First-principles data

compound	space group	case	functional	remark	maximum zone-center phonon frequency (no LO-TO splitting) [cm⁻¹]	experiment
hexagonal CoAg	P-6m2, No. 187	-	DFT (r2SCAN)	without LO-TO splitting	213	-
rhombohedral GaInPAs	R3m, No. 160	(0001)-plane biaxial strain: +1%	GFN1-xTB (tight binding)	without LO-TO splitting	318	-
MgI2	R-3m	-	PBE+D3(BJ)	without LO-TO splitting	267	-
rhombohedral SnPbS2	R-3m, No. 166	-	PET-OMAD-S (machine-learned potential)	without LO-TO splitting	221	-
SnWO5	Amm2	-	MACE-MPA-0 (machine-learned potential)	without LO-TO splitting	838	-
hexagonal TaMg14Ca	P-6m2, No. 187	-	PET-OMAD-S (machine-learned potential)	without LO-TO splitting	278	-
InGaAlP3	P3m1	-	DFT (r2SCAN)	without LO-TO splitting	439	-
NaLi2	Fd-3m	at 2.5 GPa	PET-OMat-S (machine-learned potential)	without LO-TO splitting	427	-
B2 ZnAu	Pm-3m, No. 221	+3% [001]/[110] shear strain	DFT-PBE	without LO-TO splitting	142	-
WZrGe2Si2	Amm2	-	PET-OMAD-S (machine-learned potential)	without LO-TO splitting	315	-
antifluorite Li2Te	Fm-3m	at 6 GPa	DFT-PBEsol	without LO-TO splitting	374	-
monoclinic TiSi2O6	C2, No. 5	(001)-plane biaxial strain: +1.5%	rigid-ion Morse (force field)	without LO-TO splitting	1033	-
1T-HfSe2	P-3m1	-3% biaxial strain in the (0001) plane	rev-vdW-DF2	without LO-TO splitting	229	-
cubic PtFe7	Im-3m, No. 229	-	EAM (force field)	without LO-TO splitting	328	-
chalcopyrite GaCuTe2	-	(001)-plane biaxial strain: +1.6%	DFT-PBE	without LO-TO splitting	191	-
trigonal Ga4TeSe2S	P3m1, No. 156	(0001)-plane biaxial strain: -3%	PBE+D3(BJ)	without LO-TO splitting	338	-
monoclinic Ni8MoV3	C2/m, No. 12	-	MACE-MPA-0 (machine-learned potential)	without LO-TO splitting	238	-
tetragonal Nb2ScKO6	P4/mmm, No. 123	-	MACE-MPA-0 (machine-learned potential)	without LO-TO splitting	707	-
MoSi2-type AlCr2	-	-	DFT (r2SCAN)	without LO-TO splitting	405	-
rhombohedral KNbO3	R3m	-	optB88-vdW	without LO-TO splitting	573	highest zone-centre phonon 600 cm⁻¹ (A1(TO) frequency)
PbSiI6	C2	-	MACE-MPA-0+D3(BJ) (machine-learned potential)	without LO-TO splitting	271	-
cubic ZnAg3	Pm-3m, No. 221	-	AM05	without LO-TO splitting	198	-
rhombohedral AlBN2	R3m, No. 160	at a pressure of 2.5 GPa	DFT-PBEsol	without LO-TO splitting	1030	-
rhombohedral Zn4MgS5	R3m, No. 160	under biaxial strain of +3% in the (0001) plane, other dimensions fixed	DFT-PBE	without LO-TO splitting	357	-